Within GGA-PBEsol, rhombohedral TaSiC₂(112̄0) surface (#160) (9.6 Å thick) is found to have a surface formation energy of 2.06 J m⁻².
The Si_P× defect (site 1 of 3) in a sheet of SiP (36-site supercell) was studied in r²SCAN (remark: doubtful), where its valence band maximum below the vacuum level equals 5.90 eV.
Al substituting for Ga in chalcopyrite LiGaTe2 (I-42d) (1 in 10) was studied in SevenNet-0 (machine-learned potential), where its substitution energy E_sub equals -0.40 eV.
Within GGA-PBE, the (010) surface of Fe3Co (Cmmm) (6.0 Å film) is found to have a surface formation energy of 2.37 J m⁻².
Within PBE+D3(BJ), PbSiAs2 (R3m) (remark: without LO-TO splitting) is found to have a highest-frequency Γ mode without LO–TO splitting of 438 cm-1.
Within GGA-PBEsol, CrTiHfN3 (Imm2) is found to have an electronic density of states near the Fermi level (within about 0.4 eV) of 0.384 states/eV per atom, a spin polarization near the Fermi level of -11.86 % and a largest atomic spin magnetic moment of 2.371 μB.
β-quartz SiO₂ was studied in LAK (remark: doubtful: it includes the strain energy of another functional's geometry), where its formation energy from the elements equals -3.06 eV atom⁻¹. Experiment gives SiO2 (alpha quartz, P3121) a formation enthalpy of -910.94 kJ/mol.
Within GGA-PBEsol, a neutral C vacancy (next to 2 Hf and 4 Zr) in HfZrC2 (Pmmn) (32-atom cell, from the pure elements) is found to have a defect formation energy of 1.23 eV.
Within revPBE, a (010) film of FeSb2 (about 10 Å thick) is found to have a magnetic moment per atom of 0.53 μ_B/atom.
Within GGA-PBE, the Zn_Cd defect in trigonal CdS (#164) (substituted fraction x = 1/18) is found to have a substitution energy E_sub of 0.20 eV.
SiP2O7 (P21/c) was studied in GGA-PBEsol, where its calculated bandgap energy equals 5.21 eV.
Within GGA-PBEsol, monoclinic B₈P₃N₅ (#8) is found to have a volumetric mass density of 3.263 g/cm³, a mean nearest-neighbor separation of 1.660 Å, an a of 9.792 Å, a length of lattice vector b of 5.593 Å, a unit cell dimension c of 4.636 Å and an angle between the a and c axes of the conventional cell of 90.02 °.
The V_W× defect in hexagonal WMoS₂Te₂ (#187) (biaxially strained by -0.75% in the (0001) plane (ordered-cell indices), supercell of 24 atoms) was studied in PBE+D3(BJ), where its calculated HOMO-LUMO energy gap ΔEHL equals 0.000 eV.
Within r²SCAN, C substituting for N (site 1 of 6) in Ga3AlN3As (P3m1) (5.56% C) is found to have an electronic density of states near the Fermi level (within about 0.4 eV) of 0.063 states/eV per atom.
hexagonal Re₃N(112̄0) surface (#187) (5.6 Å thick) was studied in GGA-PBEsol, where its surface formation energy equals 3.96 J m⁻².
A slab model of the (112̄0) surface of NiCoGeSi₃ (ca. 8 Å thick, outermost cobalt exchanged for platinum) was studied in LDA, where its electron work function equals 4.85 eV.
orthorhombic Nb₂Ta₃Si₃C₂ (#44) was studied in GGA-PBEsol, where its formation energy from the elements equals -0.21 eV atom⁻¹.
Within r²SCAN, a neutral Si vacancy (next to 4 Ge, 2 Si, 4 Ti and 2 W) in WTi3Si3Ge (Pm) (32-atom cell) is found to have an average outward relaxation of the first-neighbor shell around the defect of -0.076 Å and a maximum host-atom displacement Δr_max of 0.415 Å.
Within LDA, the V_Ga× defect in trigonal GaIn₂P₃ (#156) (24-atom supercell, referenced to the pure elements) (remark: doubtful: it includes the strain energy of another functional's geometry) is found to have a defect formation energy of 4.12 eV.
hexagonal GaRu₃ (#194) was studied in BLYP, where its magnetic moment per atom equals 0.17 μ_B/atom.
Zn2SSe (P-4m2) (under -0.8% of biaxial strain in the (001) plane) was studied in GGA-PBEsol, where its a equals 3.857 Å and its unit cell dimension c equals 5.551 Å.
The (111) surface of PdCd3 (Pm-3m) (9.6 Å film) was studied in GGA-PBE (remark: doubtful: it includes the strain energy of another functional's geometry), where its surface formation energy equals 0.48 J m⁻².
In2SbAs (P-4m2) was studied in PET-OMat-S (machine-learned potential), where its modulus of rigidity (Hill average) equals 21.15 GPa, its Hill-averaged Young's modulus equals 54.64 GPa, its enthalpy of mixing ΔH_mix from the F4̄3m end members InAs and InSb equals 16.17 meV/atom, its ν (Hill average) equals 0.292, its aggregate compressional wave velocity VP equals 3.665 km s⁻¹ and its transverse wave speed cT in a polycrystalline solid equals 1.987 km s⁻¹.
Within BLYP, hexagonal Al₂BaP₂(112̄0) surface (#194) (4.0 Å thick) is found to have a surface formation energy of 0.35 J m⁻².
corundum-type In₂S₃(0001) surface (8.9 Å thick) was studied in GGA-PBE, where its surface formation energy equals 0.04 J m⁻².
triclinic ordered Sn₀.₂₅Si₀.₇₅ (#1) was studied in GGA-PBEsol, where its a equals 3.964 Å, its length of lattice vector b equals 7.048 Å and its unit cell dimension c equals 10.73 Å.
A 2D sheet of monoclinic ordered Mg₀.₅Cd₀.₅Cl₂ (#12) (layer number N = 1) was studied in MACE-MPA-0+D3(BJ) (machine-learned potential), where its formation energy from the elements equals -1.64 eV atom⁻¹.
Within GGA-PBEsol, CdHgSTe (R3m) is found to have an average volume per atom of 29.5 Å³ per atom.
tetragonal NbNO (#109) was studied in MACE-MPA-0 (machine-learned potential), where its formation energy from the elements equals -1.68 eV atom⁻¹.
Within WC, rhombohedral AlGaO₃ (#148) is found to have a calculated bandgap energy of 3.63 eV. As measured, AlGaO3 (alloy, R-3c) has a band gap of 6.45 eV (film, XPS energy-loss onset).
The (110) surface of TiNbRu2 (P4/mmm) (4.4 Å film) was studied in GGA-PBE, where its surface formation energy equals 2.13 J m⁻².
Within GGA-PBE, the Co_Li defect in rhombohedral AgLiCl₂ (#166) (substituted fraction x = 1/7) is found to have a calculated maximum bandgap in the neighbourhood of the Fermi energy of 1.049 eV and a calculated HOMO-LUMO energy gap ΔEHL of 0.049 eV.